tetragonal Tl2CdTiTe4 [I-42m]
functional: DFT-PBE
remark: doubtful
conduction-band effective mass: 0.42 m_e

monoclinic Pd5Cu2 [C2/m], strained +1.8% in shear between [100] and [010]
functional: DFT-PBEsol
N(E) within ~0.2 eV of E_F: 1.252 states/eV per atom

cubic aluminum (Al) [Fm-3m], under uniaxial strain of -2% in the [111] direction
functional: DFT-PBEsol
N(E) within ~0.2 eV of E_F: 0.388 states/eV per atom
average v_F: 14.71 10⁵ m/s
ΔE vs. the undeformed cell: 1.975 meV per atom
longitudinal stress in uniaxial tension (+) or compression (−): -2.317 GPa

Sr3Nb2O8 [R-3m]
functional: DFT-PBEsol
remark: doubtful
m_h* (harmonic average over directions): 2.298 m_e

trigonal Pt2Al3 [P-3m1], at p = 15 GPa
functional: DFT (r2SCAN)
lattice parameter along the a axis: 4.101 angstrom
c-axis length: 5.074 angstrom
crystallographic density D_x: 10.59 g/cm³
average distance from each atom to its closest neighbor: 2.449 angstrom
shortest Al–neighbor distance in the first coordination shell: 2.433 angstrom
longest Al bond length in the first coordination shell: 2.973 angstrom
observed: Pt2Al3 (Ni2Al3 type, P-3m1) at ambient pressure: a = 4.207, c = 5.173 Å (powder XRD with LaB6 standard); Pt2Al3 (phase not stated) at ambient pressure: density = 9.862 g/cm³ (phase stable below 1794 K, X-ray)

Re2SeTe3 [Imm2]
functional: rev-vdW-DF2
calculated energy gap: 0.00 eV

aluminium oxychloride (AlOCl), nanosheet
functional: MACE-MPA-0 (machine-learned potential)
mean 2D Young's modulus: 141.3 N/m

CoIr2Si6 [I4/mmm]
functional: SCAN
N(E) within ~0.2 eV of E_F: 0.351 states/eV per atom

orthorhombic ordered YSc2.5Al0.5N4 [C222]
functional: DFT (r2SCAN)
m_h* (harmonic average over directions): 0.359 m_e

trigonal ordered SnS0.5Se1.5 [P-3m1], +1.5% (0001) biaxial strain
functional: DFT (LDA)
calculated energy gap: 0.24 eV

TaMo3S6Se2 [Pm], +2% biaxial strain in the (001) plane
functional: optB88-vdW
remark: doubtful
N(E) within ~0.4 eV of E_F: 0.243 states/eV per atom

monoclinic MoReS4 [C2/m], under uniaxial strain of +2% in the [001] direction
functional: PBE+D3(BJ)
mean atomic volume: 17.2 Å3/atom

FeCoPdNi [Pmmm], +3.6% shear strain between [001] and [100]
functional: DFT-PBEsol
magnetic moment per atom: 1.38 μB/atom
observed: unstrained Fe0.25Co0.25Ni0.25Pd0.25 (alloy, Fm-3m): saturation moment per atom = 1.458 μB (50 K, isothermal magnetization curve)

orthorhombic Ba3ZrTi2O9 [Pmm2], at p = 1.5 GPa
functional: hybrid DFT (HSE06)
calculated direct gap E_g,dir: 3.976 eV

rhombohedral HgCuSTe [R3m]
functional: PET-OMat-S (machine-learned potential)
bulk modulus K: 50 GPa

tetragonal ordered Ge0.5Si2.5N4 [I-4]
functional: DFT (LDA)
mean atomic volume: 9.7 Å3/atom

tetragonal Sr2CaTi2O7 [I4mm], +2.25% (100) biaxial strain
functional: DFT-PBE
conduction-band effective mass: 0.63 m_e

orthorhombic Hg3S2Se [Imm2]
functional: Stillinger-Weber (force field)
remark: without LO-TO splitting
maximum zone-center phonon frequency (no LO-TO splitting): 345 1/cm

rhombohedral CuNbO3 [R-3c]
functional: DFT-PBE
elastic stiffness coefficient c44: 59.69 GPa
maximum zone-centre phonon frequency ω_max of the modelled cell: 744.2 1/cm
Poisson's ratio (Voigt–Reuss–Hill average): 0.393
polycrystalline P-wave velocity: 6.718 km s⁻¹
polycrystalline transverse sound velocity: 2.816 km s⁻¹
Debye temperature from elastic wave velocities: 421.1 K

cubic Cs2FeCdSi6N6 [Fm-3m]
functional: DFT-PBE
calculated energy gap: 1.71 eV

rhombohedral Co3In2Te2 [R-3m], antiferromagnetic order between adjacent (0001) planes
functional: DFT-PBEsol
magnetic moment per atom: 0.00 μB/atom

monoclinic Cd2ZnSSe2 [Cm]
functional: DFT (LDA)
calculated energy gap: 0.53 eV

tetragonal Pt6ZnAl [P4/mmm]
functional: MACE-MPA-0 (machine-learned potential)
elastic stiffness coefficient c44: 102.5 GPa

tetragonal Ru3RhAl4 [P4/mmm], ordered P4/mmm structure with 33% unlike-atom pairs
functional: DFT-PBEsol
remark: doubtful
N(E) within ~0.4 eV of E_F: 0.603 states/eV per atom

wurtzite AlN [P63mc], -0.5% biaxial strain in the (10-10) plane
functional: DFT-PBE
calculated energy gap: 4.10 eV
observed: unstrained AlN (adamantine, P63mc): band gap = 6.2 eV (300 K)

orthorhombic RbYOTe [Pmm2], -2.25% (001) biaxial strain
functional: DFT-PBEsol
mean atomic volume: 32.2 Å3/atom

tetragonal lithium gallium oxide (LiGaO2) [P4/mmm], under uniaxial strain of +0.8% in the [001] direction
functional: SevenNet-l3i5+D3(BJ) (machine-learned potential)
mean atomic volume: 8.4 Å3/atom
observed: unstrained LiGaO2 (Pna21): volume = 10.75 Å³/atom (diffraction)

trigonal ordered CuIn0.5Al0.5O2 [P-3m1], +2% (10-10) biaxial strain
functional: PET-OMAD-S+D3(BJ) (machine-learned potential)
lowest optical-branch frequency at the BZ center (negative for an imaginary mode): 50.95 1/cm

rhombohedral BiSbTe3 [R3m]
functional: WC
remark: doubtful: the k-mesh, or the interpolation on it, may be too coarse
N(E) within ~0.2 eV of E_F: 0.472 states/eV per atom

rhombohedral Cr3TiSi4 [R3]
functional: LAK
N(E) within ~0.2 eV of E_F: 0.480 states/eV per atom

orthorhombic Hf2ZrV [Imm2]
functional: DFT-PBEsol
calculated energy gap: 0.00 eV

Hf3VWC5 [R3m]
functional: PET-OMat-S (machine-learned potential)
elastic stiffness coefficient c44: 202.7 GPa
Poisson's ratio (Voigt–Reuss–Hill average): 0.223
polycrystalline P-wave velocity: 6.439 km s⁻¹
polycrystalline transverse sound velocity: 3.844 km s⁻¹
Debye temperature from elastic wave velocities: 564.1 K